DFT results

Calculations on AlLuS6Y2 (R3) with DFT-PBEsol yield a lowest optical phonon at the zone centre (negative if imaginary) of 83.31 cm⁻¹, a mean electronic relative permittivity of 6.954, a long-wavelength refractive index (mean over directions) of 2.637 and a birefringence (extraordinary less ordinary index) of -0.013. Calculations on IrRhZnAl (F-43m) with DFT-PBEsol yield a lowest optical phonon at the zone centre (negative if imaginary) of 176.1 cm⁻¹, an electron-phonon coupling constant λ of 0.110 and an electrons' mean free path at 300 K of 38.19 nm. With DFT-r2SCAN, we obtain for 9R-BaO3Ru (R-3m) (ε_[0001] = +0.8%, uniaxial) a lattice constant a of 5.739 Å, a lattice constant c of 21.73 Å, a density of 6.906 g/cm³, a mean distance to the nearest neighbour of 2.167 Å, a shortest distance from Ru to its first shell of neighbours of 1.981 Å and a longest distance from Ru to its first shell of neighbours of 2.004 Å. When unstrained BaO3Ru (9-layer polytype, R-3m) is measured, a = 5.737, c = 21.593 Å (single crystal, 90 K, single-crystal X-ray diffraction). Calculations on Nb2AuC (R-3m) with AM05 yield a calculated band gap of 0.00 eV. Calculations on Ti2Al3Ag3 (Pm) with LAK (remark: doubtful: the cells may differ in a second way, such as a distortion that only some of them made, so their differences needn't come from the stated change) yield a density of states within about 0.4 eV of the Fermi level of 0.511 states/eV per atom. With HSE06+BSE, we obtain for wolframite-type GaO4Ta (remark: doubtful: the k-points may have missed a band edge, or a crossing of bands) a binding energy of the lowest direct exciton of 0.564 eV. With DFT-PBEsol, we obtain for LaMgY (I4mm) (remark: without LO-TO splitting) a highest zone-center phonon frequency of 203 cm⁻¹. With r²SCAN+D3(BJ), we obtain for KNaSnSr (F-43m) a formation energy of -0.41 eV per atom.